Calculated properties

When the (010) face of Sc₅Bi (Cmmm, orthorhombic) (13.9 Å thin film) is calculated with WC, the DOS within ~0.2 eV of EF is 2.095 states/eV per atom.
We ran MACE-MPA-0 (machine-learned potential) on Zr2CoGa3 (P63/mmc) and found that its bulk elastic modulus is 153 GPa.
We ran r²SCAN+SOC on a neutral missing niobium atom (site 1 of 3) in Nb₅Ir₇ (Pmm2, orthorhombic) (24-site supercell, μ_Ir at the Ir-rich limit) (remark: doubtful: it includes the strain energy of another functional's geometry) and found that its energy of formation is 1.18 eV.
We ran PBEsol on Sr₄MoWO₈ (Cmmm, orthorhombic) (remark: doubtful) and found that its formation energy per atom is -2.60 eV per atom.
We ran r2SCAN on a neutral B interstitial in Hf3ZrIn3 (P63/m) (28-atom cell) and found that its DOS within ~0.4 eV of EF is 0.625 states/eV per atom.
When a neutral missing zinc atom in Mg₆ZnAl (P6̄m2, hexagonal) (vs. pure elements, 48 atoms/cell) is calculated with PBEsol, the energy of formation is 0.90 eV.
We ran r2SCAN on YScIn2N4 (I-4m2) and found that its formation energy per atom is -0.99 eV per atom.
When MgPtGa₃ (I4mm, tetragonal) is calculated with r²SCAN+rVV10, the DOS within ~0.2 eV of EF is 0.319 states/eV per atom.
When Cd₃O₂S (Cc, monoclinic) is calculated with r2SCAN, the hole effective mass (harmonic mean over directions) is 0.234 m₀.
We ran r²SCAN+SOC on the (100) face of ZrAg₂ (I4/mmm, tetragonal) (8.8 Å thin film) and found that its specific surface energy is 1.68 J/m^2.
We ran r2SCAN on the (010) surface of Tl4SSe (C2/m) (8.7 Å film) and found that its specific surface energy is 0.25 J/m^2.
When Sn substituting for Fe (next to 8 Fe) in Fe11Si5 (Pm-3m) (9.09% Sn) is calculated with r²SCAN+SOC, the DOS within ~0.4 eV of EF is 0.526 states/eV per atom, the net μ_spin per cell is 8.347 Bohr magnetons, the largest atomic spin magnetic moment is 2.946 Bohr magnetons and the largest magnitude of the atomic orbital moment μL is 0.038 Bohr magnetons.
When the (100) face of PdZrSb₂ (P4/nmm, tetragonal) (8.5 Å thin film) is calculated with vdW-DF3-opt2 (remark: doubtful: it includes the strain energy of another functional's geometry), the specific surface energy is 1.13 J/m^2.
We ran rMS-RPBEl on the (101) surface of LaTaO4 (I41/a) (14.6 Å film) and found that its ionisation energy is 5.07 eV.
When the neutral calcium self-interstitial in Ca₅P₃H (P6₃/mcm, hexagonal) (supercell of 36 atoms) is calculated with PBEsol (remark: doubtful: the moment doesn't fit the electron count, so bands are partly filled on this k-mesh), the net μ_spin per cell is 1.127 Bohr magnetons and the largest atomic spin magnetic moment is 0.084 Bohr magnetons.
Measurements on TiPt3 (Pm-3m) find a work function of 5.02 eV (single crystal, (111) face, ultraviolet photoelectron spectroscopy). When the (100) face of TiPt₃ (I4/mmm, tetragonal) (3.9 Å thin film) is calculated with PBEsol, the work function is 5.07 eV.
We ran r2SCAN on hafnium at the platinum position in L12 FePt₃ (1 in every 24 substituted) (remark: not the ground state; doubtful) and found that its net μ_spin per cell is 36.06 Bohr magnetons.
When bismuth at the tellurium position (site 2 of 2) in Mo₂SSe₂Te (Cm, monoclinic) (1 in every 4 substituted) is calculated with r²SCAN+D3(BJ), the lattice parameter a is 27.29 Å, the b is 3.308 Å, the cell length c is 5.757 Å, the ⟨d⟩ from the doped site to its 3 NNs is 2.859 Å and the per-atom volume change ΔV/V0 is 0.118 %.
We ran r²SCAN+D3(BJ) on TaSn₂S₂Se₄ (P3m1, trigonal) and found that its lattice parameter a is 3.668 Å and its cell length c is 18.42 Å.
Measurements on CdO (Fm-3m) find a mean surface energy of 0.5 J/m² (rough surface enthalpy from heat of dissolution of powder, heat of solution calorimetry). We ran HSE06 on the (001) face of CdO (Pm3̄n, cubic) (11.4 Å thin film) and found that its specific surface energy is 0.88 J/m^2.
We ran PBEsol on Co₂Ge₃O₈ (C2/m, monoclinic) (remark: doubtful: two programs disagree under PBEsol) and found that its calculated Eg is 0.17 eV.
We ran PBE0 on ZrGeO₄ (I4₁/a, tetragonal) and found that its calculated largest eigenvalue gap in the neighborhood of the Fermi level is 6.609 eV and its calculated HOMO-LUMO gap is 6.609 eV.
We ran PBEsol on the (112̄0) face of Co₂NiSi₃ (P3̄m1, trigonal) (7.8 Å thin film) and found that its DOS within ~0.2 eV of EF is 0.682 states/eV per atom.
We ran BEEF-vdW on Li substituting for Cu (4-fold site) in Ba2MgCu3Sb4 (C222) (1 in 9) (remark: doubtful: it includes the strain energy of another functional's geometry) and found that its substitution energy E_sub is -1.08 eV.
We ran PBEsol on the (010) face of Ba₂PdPH (P2₁/m, monoclinic) (4.4 Å thin film) and found that its specific surface energy is 0.58 J/m^2.
We ran vdW-DF3-opt1 on the (101̄0) face of Cr₂Mn (P3̄m1, trigonal) (10.2 Å thin film) and found that its work function is 4.51 eV.
When the (101̄0) face of MgFe₂ (P6₃/mmc, hexagonal) (8.3 Å thin film) is calculated with HSE06, the DOS within ~0.2 eV of EF is 0.271 states/eV per atom, the DOS spin polarization near EF is 16.95 % and the largest atomic spin magnetic moment is 3.159 Bohr magnetons.
We ran r2SCAN on magnesium at the molybdenum position (site 1 of 2) in β′-MoO₃ (1 in every 8 substituted) and found that its lattice parameter a is 7.259 Å, its b is 7.563 Å, its cell length c is 10.85 Å, its ⟨d⟩ from the doped site to its 6 NNs is 2.026 Å and its per-atom volume change ΔV/V0 is 1.941 %.
We ran HSEsol on ordered Cs₀.₇₅Rb₀.₂₅Se₃ (P1, triclinic) (remark: doubtful: it includes the strain energy of another functional's geometry) and found that its formation energy referenced to the P1̄ phases of CsSe₃ and RbSe₃ is 0.793 meV per atom.
When a neutral Te vacancy in BaLaTe2 (P63/mmc) (32-atom cell) is calculated with r2SCAN, the average outward breathing displacement of the defect's nearest neighbours is -0.017 Å and the largest host-atom relaxation distance is 0.042 Å.
We ran PET-OMat-S (machine-learned potential) on TiNi2Al5 (I4/mmm) and found that its Hill shear modulus is 84.05 GPa, its Hill-averaged Young's modulus is 205.7 GPa, its elastic modulus C11 is 239.4 GPa, its elastic modulus C12 is 57.13 GPa, its elastic modulus C13 is 76.74 GPa and its elastic modulus C33 is 216.1 GPa.
When a neutral Mg vacancy in Ca5MgGa2 (Fmmm) (32-atom cell) is calculated with PBEsol, the DOS within ~0.4 eV of EF is 0.883 states/eV per atom.